First-principles data

When the neutral gallium vacancy (V$_{Ga}$) in beta-GaS (P6$_{3}$/mmc, hexagonal) (gallium-rich, 32 atoms/cell) is calculated with PET-OMat-S (machine-learned potential) (remark: doubtful: it includes the strain energy of another functional's geometry), the formation energy is 3.05 eV.
We ran DFT (PBE) on rhombohedral Li16 N8 Nb2 O1 (R$\bar{3}$, rhombohedral) and found that its lattice constant a is 5.976 Å and its lattice constant c is 25.46 Å. In the lab, it shows a = 5.984 Å (single crystal, single-crystal diffraction).
We ran DFT (PBE) on the (001) surface of monoclinic ZrO2 (P21/c) (10.6 Å film) and found that its surface energy is 1.22 J/m2. Experiment gives ZrO2 (monoclinic, P21/c) a mean surface energy of 2.9 J/m² (surface enthalpy, hydrated surface, averaged over facets, calorimetry on nanoparticles).
When tellurium incorporated on the chlorine sublattice (Te$_{Cl}$) in a sheet of Cl2 Pb1 (4.17% Te doping) is calculated with HSE06 hybrid DFT, the computed widest gap near the Fermi level is 2.430 eV, the computed gap between filled and empty levels is 0.833 eV, the net spin moment of the cell is 1 μB and the largest spin moment on one atom is 0.415 μB.
We ran DFT (PBEsol) on the neutral scandium vacancy (V$_{Sc}$) (6-fold site) in monoclinic Al1 Ga1 O6 Sc2 (Cm, monoclinic) (supercell of 30 atoms) and found that its net spin moment of the cell is 3 μB and its largest spin moment on one atom is 0.441 μB.
We ran PET-OMat-S (machine-learned potential) on a (010)-oriented orthorhombic Ga3 P1 Sb2 surface (Imm2, orthorhombic) (19.0 Å thin film) and found that its surface energy is 0.44 J/m2.
We ran DFT (PBEsol) on the neutral zinc vacancy (V$_{Zn}$) in rhombohedral ordered Mg$_{0.8}$Zn$_{0.2}$O (R$\bar{3}$m, rhombohedral) (supercell of 40 atoms) (remark: doubtful: two programs disagree under PBEsol) and found that its net spin moment of the cell is 1.998 μB and its largest spin moment on one atom is 0.202 μB.
We ran vdW-DF on orthorhombic ordered W$_{0.5}$Mo$_{0.5}$Te$_{2}$ (Pmma, orthorhombic) and found that its volume is 29.3 Å³/atom.
When the (11-20) surface of GeSiCSn (P3m1) (3.7 Å film) is calculated with DFT (PBE), the electron affinity is 3.93 eV.
We ran WC on the (010) surface of CoAgSn2 (Pmn21) (6.9 Å film) (remark: doubtful: it includes the strain energy of another functional's geometry) and found that its surface energy is 0.91 J/m2.
We ran DFT (PBEsol) on a (110)-oriented tetragonal Al2 Co1 Cu1 surface (P4/mmm, tetragonal) (6.1 Å thin film) and found that its net magnetic moment is 0.06 μB/atom.
We ran HSE06@PBE on a neutral sulfur-on-cadmium antisite defect (S$_{Cd}$) in hawleyite (CdS) (supercell of 32 atoms) and found that its computed widest gap near the Fermi level is 1.940 eV and its computed gap between filled and empty levels is 1.940 eV. In the lab, undoped CdS (β, zincblende, F-43m) shows a band gap of 2.5 eV.
We ran DFT (PBEsol) on the (11-20) surface of CdGeN2 (P3m1) (8.2 Å film) and found that its electron affinity is 4.94 eV.
When the (001) surface of Pd3B (Pnma) (7.2 Å film) is calculated with DFT (PBE) (remark: doubtful: it includes the strain energy of another functional's geometry), the surface energy is 1.43 J/m2.
When the (11-20) surface of InGaZnO4 (R3m) (6.6 Å film) is calculated with DFT (PBEsol), the ionization energy is 6.38 eV.
When the (11-20) surface of BeZn2S2Se (P3m1) (3.7 Å film) is calculated with WC, the computed smallest direct gap is 3.477 eV.
We ran DFT (PBE) on the neutral oxygen vacancy (V$_{O}$) (site 3 of 3) in trigonal K2 Na1 Nb3 O9 (P3m1, trigonal) (supercell of 30 atoms) and found that its computed widest gap near the Fermi level is 1.774 eV and its computed gap between filled and empty levels is 0.000 eV.
We ran DFT-LDA on a sheet of monoclinic Ge5 S3 Se5 Sn3 (Pm, monoclinic) (1 ML) (remark: doubtful) and found that its ionization energy is 4.95 eV.
When a (11$\bar{2}$0)-oriented rhombohedral K1 S2 Y1 surface (R$\bar{3}$m, rhombohedral) (8.1 Å thin film) is calculated with HSE06 hybrid DFT, the computed band gap is 3.54 eV. Experiment gives K1 S2 Y1 (R-3m) a band gap of 4.01 eV (doped, band edge in photoluminescence excitation).
We ran PET-OMat-S (machine-learned potential) on 6H-ZnS and found that its formation energy is -0.82 eV/atom. Experiment gives ZnS (F-43m) a formation enthalpy of -1.068 eV/atom.
When a sheet of monoclinic S1 Se1 Sn1 (Cm, monoclinic) (2-layer stack) is calculated with HSE06 hybrid DFT (remark: doubtful), the ionization energy is 6.68 eV.
When the (001) surface of sellaite (MgF$_{2}$) (7.7 Å thin film) is calculated with PBE0@PBE, the electron affinity is 1.24 eV.
We ran PBEsol+U on aluminum incorporated on the silicon sublattice (Al$_{Si}$) (site 2 of 2) in tetragonal Hf1 O8 Si2 Zr1 (I$\bar{4}$m2, tetragonal) (site fraction 1/6) and found that its computed widest gap near the Fermi level is 4.341 eV and its computed gap between filled and empty levels is 0.000 eV.
When a (100)-oriented orthorhombic Ir1 Ni1 Si2 surface (Pmn2$_{1}$, orthorhombic) (3.5 Å thin film) is calculated with DFT (PBE), the density of states within about 0.2 eV of the Fermi level is 0.722 states/eV per atom.
We ran r2SCAN meta-GGA on a sheet of rhombohedral MoS$_{2}$ (3-layer stack) (remark: doubtful) and found that its electron affinity is 4.27 eV. In experiments on MoS2 (P63/mmc), the electron affinity is 4 eV.
We ran DFT-LDA on a (11$\bar{2}$0)-oriented wurtzite BeSe surface (7.3 Å thin film) and found that its ionization energy is 6.41 eV.
We ran MACE-MPA-0 (machine-learned potential) on trigonal Al5 Ga1 P6 (P31m, trigonal) and found that its volume is 20.8 Å³/atom.
We ran HSE06 hybrid DFT on a (100)-oriented rutile SnO$_{2}$ surface (7.2 Å thin film) and found that its computed band gap is 3.03 eV. Experimentally, bulk SnO2 (P42/mnm) has a band gap of 3.5 eV (approximate).
When the (010) surface of AlGaAs2 (Cm) (17.9 Å film) is calculated with rVV10, the ionization energy is 5.14 eV.
When monoclinic Al1 As2 Bi1 Ga2 In1 Sb1 (Pm, monoclinic) is calculated with DFT (PBEsol), the formation energy is -0.13 eV/atom.
We ran PBE+U on a (110)-oriented tetragonal Cs2 Ni1 O2 surface (I4/mmm, tetragonal) (6.2 Å thin film) and found that its ionization energy is 3.48 eV.
We ran PET-OMat-S (machine-learned potential) on monoclinic ordered CdSe$_{0.75}$S$_{0.25}$ (Cm, monoclinic) and found that its volume is 28.9 Å³/atom.